According to GGA-PBEsol, TiSn₃S₈ (space group R-3m) (+0.75% biaxial strain in the (0001) plane) has a lattice constant a of 7.379 Å, a c-axis lattice parameter of 17.15 Å, a crystallographic density D_x of 4.069 g cm⁻³, an avg. NN distance r_NN of 2.499 Å, a minimum first-shell distance around Sn of 2.571 Å and a longest Sn bond length in the first coordination shell of 2.575 Å.
At the MACE-MPA-0 (machine-learned potential) level, Pt₅PdGe₂Si (space group Amm2) shows a lowest zone-centre optic mode frequency (negative when imaginary) of 46.06 cm-1.
At the LDA level, ordered Mo₀.₅W₀.₅SSe (space group P-6m2) shows a hole effective mass (harmonic mean over directions) of 0.758 m_0.
At the GGA-PBEsol level, NbN (space group Fm-3m) shows a lattice constant a of 4.378 Å, a crystallographic density D_x of 8.462 g cm⁻³, an avg. NN distance r_NN of 2.189 Å and a shortest interatomic distance involving Nb of 2.189 Å. In the lab, it shows a = 4.391 Å (experiment quoted from Brauer) and a density of 8.4 g/cm³ (NaCl type).
At the r2SCAN+rVV10 level, PbO-type FeTe shows a DOS within ~0.2 eV of E_F of 0.564 states/eV per atom, a mean Fermi speed of 4.009 10⁵ m/s, a spin polarization near the Fermi level of 25.56 % and a largest atomic spin magnetic moment of 2.588 μB. Measurements on it find an ordered moment of 2 μB (for Fe, approximate value, slight excess Fe, neutron diffraction).
According to GGA-PBE, α-WSi₂ has a DOS within ~0.2 eV of E_F of 0.091 states/eV per atom, a G_H of 189.3 GPa, a modulus of elasticity (Hill average) of 440.9 GPa and an E − E(P6222) of -67.39 meV per atom. In the lab, WSi2 (I4/mmm) shows a shear modulus of 204 GPa and a Young's modulus of 468 GPa.
According to r²SCAN, In2GaAlP4 (space group Cm) has a heat of formation of -0.5 eV per atom.
According to MACE-MPA-0 (machine-learned potential), berlinite-type GaPO₄ has a heat of formation of -2.3 eV per atom. In experiments on it, the formation enthalpy is -1413 kJ/mol (trigonal).
According to GGA-PBE, ordered SrHf₀.₅Zr₀.₅O₃ (space group P4/mmm) (on the lattice of Sr2HfTiO6) has a calculated electronic band gap of 3.5 eV.
At the GFN1-xTB (tight binding) level, fcc Nb shows a volume per atom of 19 Å^3/atom. In experiments on Nb (Im-3m), the volume is 18.56 Å³/atom (diffraction).
According to GFN1-xTB (tight binding), ordered W₀.₂₅Mo₀.₇₅S₂ (space group Imm2) (remark: doubtful: it relaxed to a cell whose proportions differ from the given one's by over 8%) has a CBM effective mass of 0.83 m_0.
At the rev-vdW-DF2 level, Ge4SSe3 (space group Pm) (at 8 GPa) shows a lattice constant a of 4.012 Å, a unit-cell parameter b of 3.761 Å, a c-axis lattice parameter of 10.32 Å, a crystallographic density D_x of 5.964 g cm⁻³, an avg. NN distance r_NN of 2.505 Å and a minimum first-shell distance around Ge of 2.399 Å.
According to r²SCAN, IrCu₂Al (space group R3m) has a DOS within ~0.2 eV of E_F of 0.427 states/eV per atom.
At the r²SCAN level, ZrO₂ (space group Pca2₁) shows a longest O bond length in the first coordination shell of 2.265 Å.
At the LDA level, Mg₅HgTe₆ (space group P3m1) (on the lattice of Cd5HgTe6) shows an avg. NN distance r_NN of 2.766 Å and a mean distance between the magnesium site and the 4 closest atoms of 2.765 Å.
According to PET-MAD-S 1.6 (machine-learned potential), GeSi4C5 (space group Imm2) has a G_H of 170.8 GPa, a modulus of elasticity (Hill average) of 399.1 GPa, a Poisson's ratio (Voigt–Reuss–Hill average) of 0.169, an empirical Vickers hardness estimate of 25.78 GPa, an isotropic aggregate V_P of 10.59 km/s and a transverse acoustic velocity v_T in polycrystalline form of 6.688 km/s.
According to LAK, Li2TaNbO6 (space group Pmm2) (remark: doubtful) has a hole effective mass (harmonic mean over directions) of 1.583 m_0.
According to MACE-MPA-0 (machine-learned potential), YbScSi₂ (space group Amm2) (+1.5% biaxial strain in the (100) plane) has a volume per atom of 21 Å^3/atom.
At the LDA level, LaZn (space group Pm-3m) shows a bulk modulus of 59 GPa.
According to PET-MAD-S 1.6 (machine-learned potential), alpha-Sn (-1.5% uniaxial strain along [111]) has an E_strained − E_unstrained of 1.585 meV per atom and a stress along the uniaxial loading direction (positive for tension) of -0.949 GPa.
According to PET-OMat-S (machine-learned potential), Ti₂Si₃C₅ (space group R3m) (-2.4% biaxial strain in the (0001) plane) has an E_strained − E_unstrained of 18.07 meV per atom and a mean in-plane normal stress in the tension-positive convention of -10.86 GPa.
At the LDA level, nevskite (BiSe) (-2.4% biaxial strain in the (0001) plane) shows an E_strained − E_unstrained of 8.504 meV per atom and a mean in-plane normal stress in the tension-positive convention of -1.887 GPa.
At the HSE06@PBE level, Cs₂RbI₃ (space group I4/mmm) (+3% uniaxial strain along [001], other dimensions held) shows a calculated electronic band gap of 4.8 eV.
According to GGA-PBE, KBiHf2O6 (space group Fm-3m) has a calculated E_g (direct) of 0.941 eV.